Calculated properties

Within HSE06, orthorhombic LiNi<sub>3</sub>O<sub>4</sub> (space group Cmmm, No. 65) is found to have a calculated minimum vertical gap between the valence and conduction bands of 2.13 eV and a density of 5.86 g/cm^3.

Within PBE, monoclinic gadolinium(III) oxide (space group C2/m, No. 12) is found to have a calculated minimum vertical gap between the valence and conduction bands of 3.03 eV. Measurements on it find an optical gap of 5.1 eV (roughly, at an unstated temperature, by electron energy-loss spectroscopy, on a thinned polycrystal).

orthorhombic CsMnHfF<sub>7</sub> (space group Amm2, No. 38) was studied in r²SCAN+U, where its calculated minimum vertical gap between the valence and conduction bands equals 4.15 eV.

tetragonal KNaLaTaO<sub>5</sub> (space group P4/nmm, No. 129) was studied in HSE06, where its calculated minimum vertical gap between the valence and conduction bands equals 5.21 eV.

orthorhombic Li<sub>3</sub>MnPS (space group I2<sub>1</sub>2<sub>1</sub>2<sub>1</sub>, No. 24) was studied in HSE06, where its calculated minimum vertical gap between the valence and conduction bands equals 2.43 eV.

cubic caesium aluminate (space group Fd-3m, No. 227) was studied in HSE06, where its calculated minimum vertical gap between the valence and conduction bands equals 6.23 eV.

Within HSE06, tetragonal NaLaTiO<sub>4</sub> (space group I4mm, No. 107) is found to have a calculated minimum vertical gap between the valence and conduction bands of 3.89 eV, a density of 5.08 g/cm^3 and a formation energy with respect to competing phases of 44 meV atom⁻¹.

Within HSE06, trigonal NaCaLaF<sub>6</sub> (space group P3, No. 143) is found to have a calculated minimum vertical gap between the valence and conduction bands of 9.56 eV, a density of 4.33 g/cm^3 and a formation energy with respect to competing phases of 7 meV atom⁻¹.

Within HSE06, orthorhombic AuTaS<sub>3</sub> (space group Cmcm, No. 63) is found to have a calculated minimum vertical gap between the valence and conduction bands of 0.59 eV.

cubic Sb<sub>4</sub>Si<sub>3</sub>S<sub>12</sub> (space group P23, No. 195) was studied in HSE06, where its calculated minimum vertical gap between the valence and conduction bands equals 1.51 eV.

hexagonal NaLuSe<sub>2</sub> (space group P6<sub>3</sub>/mmc, No. 194) was studied in HSE06, where its calculated minimum vertical gap between the valence and conduction bands equals 3.57 eV.

cubic K<sub>2</sub>Be<sub>2</sub>O<sub>3</sub> (space group I2<sub>1</sub>3, No. 199) was studied in HSE06, where its calculated minimum vertical gap between the valence and conduction bands equals 4.29 eV.